DFT results

With DFT (LDA), we obtain for GaGeMn4 [Cmcm, #63] a D(E) averaged from about 0.4 eV below to about 0.4 eV above E_F of 0.990 states/eV per atom, a degree of spin polarisation around E_F of -37.92 % and a largest on-site spin moment of 3.684 Bohr magnetons.
Calculations on molybdenum-site vanadium in La2MoO6 [P21/c, #14] (1/4 substitution) with DFT (PBEsol) yield a total magnetization of the cell of 1 Bohr magnetons and a largest on-site spin moment of 0.239 Bohr magnetons.
Calculations on the AsMn2V (1 1 0) surface [Fm-3m, #225] (8.0 Å thick film) with DFT (PBEsol) (remark: doubtful) yield a D(E) averaged from about 0.2 eV below to about 0.2 eV above E_F of 0.831 states/eV per atom, a degree of spin polarisation around E_F of -50.12 % and a largest on-site spin moment of 1.357 Bohr magnetons.
Calculations on Cu8Ni3Pt5 [C2/m, #12] with DFT (r2SCAN) yield a D(E) averaged from about 0.4 eV below to about 0.4 eV above E_F of 0.710 states/eV per atom.
With DFT (r2SCAN), we obtain for a substitutional lead dopant (14-fold site) in delta-Cr (1/32 substitution) a D(E) averaged from about 0.4 eV below to about 0.4 eV above E_F of 0.781 states/eV per atom.
Calculations on the AgCu2Ni (11-20) surface [R3m, #160] (6.6 Å thick film) with DFT (r2SCAN) yield a D(E) averaged from about 0.2 eV below to about 0.2 eV above E_F of 0.497 states/eV per atom, a degree of spin polarisation around E_F of -39.54 % and a largest on-site spin moment of 0.895 Bohr magnetons.
Calculations on a neutral bismuth antisite on the scandium site in BiIrO8Sc2 [Cmmm, #65] (supercell size: 24 atoms) with DFT (PBEsol) (remark: not the ground state) yield a D(E) averaged from about 0.4 eV below to about 0.4 eV above E_F of 0.287 states/eV per atom, a degree of spin polarisation around E_F of -10.24 %, a total magnetization of the cell of 0.374 Bohr magnetons and a largest on-site spin moment of 0.621 Bohr magnetons.
With PET-OMat-S (machine-learned potential), we obtain for a neutral aluminum monovacancy (site 2 of 3) in Al3GaInP5 [P1, #1] (40 atoms per supercell, pure elements as reference) a defect formation enthalpy ΔH_f of 4.97 eV.
With GAM, we obtain for silicon-site indium in Co3Si [P63/mmc, #194] (1/6 substitution) a D(E) averaged from about 0.4 eV below to about 0.4 eV above E_F of 1.281 states/eV per atom, a degree of spin polarisation around E_F of -69.01 %, a total magnetization of the cell of 25.42 Bohr magnetons and a largest on-site spin moment of 1.494 Bohr magnetons.
Calculations on AlS2Sc4Se [P2/m, #10] with HISS yield a D(E) averaged from about 0.4 eV below to about 0.4 eV above E_F of 0.296 states/eV per atom.
Calculations on Zn substituting for Cu in orthorhombic CuGeO3 [Pmma] (1 in 6) with r2SCAN0 (remark: not the ground state) yield a computed largest eigenvalue gap in the neighborhood of the Fermi level of 4.449 eV, a computed HOMO-LUMO gap of 4.449 eV, a total magnetization of the cell of 5 Bohr magnetons and a largest on-site spin moment of 0.809 Bohr magnetons. Experiment gives undoped CuGeO3 (Pmma) an optical gap of 3.5 eV (roughly, at an unstated temperature, from the absorption edge).
Calculations on the CoPt2 (10-10) surface [P-62m, #189] (18.9 Å thick film) with DFT (r2SCAN) yield a D(E) averaged from about 0.2 eV below to about 0.2 eV above E_F of 0.763 states/eV per atom, a degree of spin polarisation around E_F of -63.01 % and a largest on-site spin moment of 2.310 Bohr magnetons.
Calculations on a neutral yttrium antisite on the calcium site (next to 10 Ca and 2 Y) in Ca8Y [I4/mmm, #139] (supercell size: 27 atoms) with DFT (PBEsol) yield a D(E) averaged from about 0.4 eV below to about 0.4 eV above E_F of 1.474 states/eV per atom.
Calculations on a neutral arsenic antisite on the gallium site (next to 2 P and 2 Sb) in AsGa4P2Sb [P-4m2, #115] (supercell size: 32 atoms) with hybrid DFT (HSE06) yield a computed largest eigenvalue gap in the neighborhood of the Fermi level of 0.287 eV and a computed HOMO-LUMO gap of 0.287 eV.
With DFT (LDA), we obtain for the CdMgTe4Zn2 (11-20) surface [R3m, #160] (6.6 Å thick film) an ionization potential (IP) of 5.46 eV.
Calculations on Al4AsBiP2 [I-4, #82] with PET-MAD-S 1.6 (machine-learned potential) yield a transverse acoustic velocity v_T in polycrystalline form of 3.103 km/s and a Θ_D (elastic) of 357.6 K.
With DFT (r2SCAN), we obtain for Co2CuNi3 [P4/mmm, #123] a magnetic moment per atom of 0.92 μB/atom.
With hybrid DFT (HSE06), we obtain for the CNNb2 (11-20) surface [P-6m2, #187] (6.0 Å thick film) (remark: doubtful: it includes the strain energy of another functional's geometry) a γ_surf of 3.06 J m-2.
With AM05, we obtain for cubic perovskite BaNbO3 [Pm-3m, #221] a D(E) averaged from about 0.4 eV below to about 0.4 eV above E_F of 0.287 states/eV per atom.
Calculations on a (100) thin film of Ni5Pd7 (about 11 Å thick, with gold in place of the outermost nickel) with BEEF-vdW yield a D(E) averaged from about 0.2 eV below to about 0.2 eV above E_F of 1.419 states/eV per atom, a degree of spin polarisation around E_F of -69.34 % and a largest on-site spin moment of 0.851 Bohr magnetons.
With DFT (LDA), we obtain for the Al2NiTi (1 1 0) surface [P4/mmm, #123] (8.0 Å thick film) (remark: doubtful: it includes the strain energy of another functional's geometry) a γ_surf of 1.99 J m-2.
Calculations on Al4B7GaP12 [P3m1, #156] (middle impurity pair) with WC (remark: doubtful: it includes the strain energy of another functional's geometry) yield a pair interaction energy (negative = attractive) of -0.581 eV.
Calculations on Al2Co3W [P4/mmm, #123] with DFT (PBEsol) yield a D(E) averaged from about 0.2 eV below to about 0.2 eV above E_F of 0.470 states/eV per atom, a G_VRH of 140.5 GPa, a VRH-averaged elastic modulus E of 350.1 GPa, a stiffness matrix element C11 of 417.1 GPa, a stiffness matrix element C12 of 126.8 GPa and a stiffness matrix element C13 of 160.7 GPa.
With MACE-MPA-0 (machine-learned potential), we obtain for AlPt3 [Pm-3m, #221] a formation energy from the elements of -0.70 eV atom⁻¹. In the lab, AlPt3 (P4/mbm) shows a formation enthalpy of -280 kJ/mol, or -0.7255 eV/atom (quoted from the de Boer 1988 and Pretorius 1991 compilations).
Calculations on arsenic-site gallium (site 2 of 2) in As3Sc8Se4 [C2/m, #12] (1/6 substitution) with HSEsol yield a D(E) averaged from about 0.4 eV below to about 0.4 eV above E_F of 0.356 states/eV per atom.
With optB88-vdW, we obtain for Al4AsInPSb3 [Cm, #8] (remark: doubtful: it includes the strain energy of another functional's geometry) an enthalpy of mixing ΔH_mix from the Cm end members InAl4As2Sb3 and InAl4P2Sb3 of 0.365 meV/atom.
Calculations on HfTiNi [Pnma] with AM05 yield a D(E) averaged from about 0.4 eV below to about 0.4 eV above E_F of 1.007 states/eV per atom.
Calculations on carbon-site germanium in C3Sc4 [I-43d, #220] (1/12 substitution) with DFT (LDA) (remark: doubtful: it includes the strain energy of another functional's geometry) yield a substitution energy of 1.03 eV.
Calculations on the B4MnNbTa (0 1 0) surface [Imm2, #44] (6.4 Å thick film) with DFT (PBEsol) yield a WF of 4.83 eV.
With DFT (PBEsol), we obtain for In2IrO6 [P42/mnm, #136] (remark: doubtful) a G_VRH of 49.06 GPa, a VRH-averaged elastic modulus E of 134.9 GPa, a stiffness matrix element C11 of 193.3 GPa, a stiffness matrix element C12 of 176.9 GPa, a stiffness matrix element C13 of 140.5 GPa and a stiffness matrix element C33 of 337.9 GPa.
Calculations on the (10-10) surface of SrAgIn [P-62m] (13.5 Å film) with EV93 yield a D(E) averaged from about 0.2 eV below to about 0.2 eV above E_F of 0.615 states/eV per atom.
With DFT (LDA), we obtain for the Br2Cl4Cs2Sn (1 0 0) surface [I4/mmm, #139] (11.3 Å thick film) an electron affinity (EA) of 4.74 eV.